DFT results

Task: estimate the r2SCAN+U result for CrV2O5 (space group Cc).
Answer: maximum local magnetic moment 2.35 Bohr magnetons, magnetisation μ_0M 0.00 T and energetic preference for ferromagnetism over the lowest-lying alternative ordering -12.3 meV per magnetic atom

Task: estimate the r2SCAN+rVV10 result for FeO(OH) (space group Pca2_1).
Answer: maximum local magnetic moment 3.76 Bohr magnetons, magnetisation μ_0M 0.00 T and energetic preference for ferromagnetism over the lowest-lying alternative ordering -255 meV per magnetic atom
Measurements on FeO(OH) (Pnma) find an ordered moment of 3.64 μB (for Fe, 64.8 K, neutron powder diffraction). Measurements on FeO(OH) (goethite, Pnma) find a saturation magnetisation of 0.0025 T (weak parasitic ferromagnetism, approximate).

Q: What does r2SCAN+U give for LiMn2F6 (space group Cmmm)?
A: The maximum local magnetic moment is 4.02 Bohr magnetons, the magnetisation μ_0M is 1.01 T, the modulus of the electron spin polarization P(E_F) is 100 % and the energetic preference for ferromagnetism over the lowest-lying alternative ordering is 8 meV per magnetic atom.

Task: estimate the r2SCAN+U result for double perovskite Ca2CoTeO6.
Answer: maximum local magnetic moment 2.62 Bohr magnetons and magnetisation μ_0M 0.00 T
As measured, Ca2CoTeO6 (P21/c) has an ordered moment of 2.37 μB (for Co, 2.2 K, neutron powder diffraction).

Task: estimate the DFT (r2SCAN) result for Fe11Co3Rh2 (space group Pm-3m).
Answer: maximum local magnetic moment 3.03 Bohr magnetons, magnetisation μ_0M 2.30 T, modulus of the electron spin polarization P(E_F) 44 % and energetic preference for ferromagnetism over the lowest-lying alternative ordering 263 meV per magnetic atom

Q: What does r2SCAN+rVV10 give for Cu2MnTe2 (space group F-43m)?
A: The maximum local magnetic moment is 4.23 Bohr magnetons, the magnetisation μ_0M is 0.00 T and the energetic preference for ferromagnetism over the lowest-lying alternative ordering is -46 meV per magnetic atom.

Q: What does r2SCAN+U+rVV10 give for NaVMoCl6 (space group P312)?
A: The maximum local magnetic moment is 2.41 Bohr magnetons, the magnetisation μ_0M is 0.00 T and the energetic preference for ferromagnetism over the lowest-lying alternative ordering is -439 meV per magnetic atom.

Q: What does r2SCAN+U give for LiMnFe2O4 (space group P1)?
A: The maximum local magnetic moment is 4.12 Bohr magnetons, the magnetisation μ_0M is 0.60 T and the energetic preference for ferromagnetism over the lowest-lying alternative ordering is -103.2 meV per magnetic atom.

Task: estimate the DFT (r2SCAN) result for RbLi6OsO6 (space group R-3m).
Answer: maximum local magnetic moment 1.47 Bohr magnetons, magnetisation μ_0M 0.00 T and energetic preference for ferromagnetism over the lowest-lying alternative ordering -10 meV per magnetic atom

Task: estimate the r2SCAN+rVV10 result for NaNi3GeS2 (space group R-3m) (remark: the magnetic order is undecided).
Answer: maximum local magnetic moment 0.37 Bohr magnetons, magnetisation μ_0M 0.00 T, modulus of the electron spin polarization P(E_F) 0.0 % and energetic preference for ferromagnetism over the lowest-lying alternative ordering -1 meV per magnetic atom

Q: What does DFT (r2SCAN) give for TiFe2Ir (space group F-43m)?
A: The maximum local magnetic moment is 3.14 Bohr magnetons, the magnetisation μ_0M is 1.09 T, the modulus of the electron spin polarization P(E_F) is 3 % and the energetic preference for ferromagnetism over the lowest-lying alternative ordering is 131 meV per magnetic atom.

Task: estimate the r2SCAN+rVV10 result for CuMn4AsTe3 (space group P2221).
Answer: maximum local magnetic moment 4.05 Bohr magnetons, magnetisation μ_0M 0.00 T and energetic preference for ferromagnetism over the lowest-lying alternative ordering -371 meV per magnetic atom